DFT results

Task: estimate the hybrid DFT (HSE06) result for PbMgSe2 [Pmmn].
Answer: optical reflectance for 589 nm light 35.94 %, refractive index at 589 nm 3.973, refractive index at 193 nm 1.682 and absorption index k at 193 nm 1.659

Q: What does DFT (PBEsol) give for Sc2PbSb [Cmcm]?
A: The incompressibility is 69 GPa.

Q: What does CHGNet 0.3.0 (machine-learned potential) give for Cu2CrGeSe4 [I-42m] (-1.5% biaxial strain in the (001) plane)?
A: The total energy per atom referenced to zero strain is 0.732 meV per atom and the mean in-plane stress (negative in compression) is -0.370 GPa.

Q: What does hybrid DFT (HSE06) give for Au5Zn4Pb [P4/mmm]?
A: The calculated bandgap is 0.0 eV.

Task: estimate the DFT (PBEsol) result for Mg2GaAl3O8 [R3m] (+2.4% biaxial strain in the (10-10) plane).
Answer: reciprocal of the direction-averaged inverse hole effective mass 1.446 m0, total energy per atom referenced to zero strain 11.77 meV per atom and mean in-plane stress (negative in compression) 8.177 GPa

Q: What does Stillinger-Weber (force field) give for Cd3HgSeTe3 [P3m1]?
A: The volume is 32 A^3/atom.

Task: estimate the LDA+SOC result for MgCo2O4 [Fd-3m].
Answer: calculated lowest direct bandgap 0.717 eV

Q: What does DFT (PBEsol) give for LaAlGeN2O2 [P3m1]?
A: The formation energy per atom is -1.2 eV per atom.

Q: What does rev-vdW-DF2 give for BaP2O4H4 [Ccce] (+1% uniaxial strain along [001], other dimensions held)?
A: The average electron effective mass is 0.74 m0.

As measured, unstrained LiAlSe2 (Pna21) has a band gap of 3.6 eV (powder, optical band gap).
Q: What does DD-RSH-CAM give for LiAlSe2 [I-42d] (-0.8% uniaxial strain along [100])?
A: The calculated bandgap is 4.6 eV.

Task: estimate the r²SCAN+rVV10 result for HfPtSe2Te2 [P-3m1].
Answer: formation energy per atom -0.7 eV per atom

Q: What does DFT (LDA) give for BaZrN2 [R-3m]?
A: The volume is 15 A^3/atom.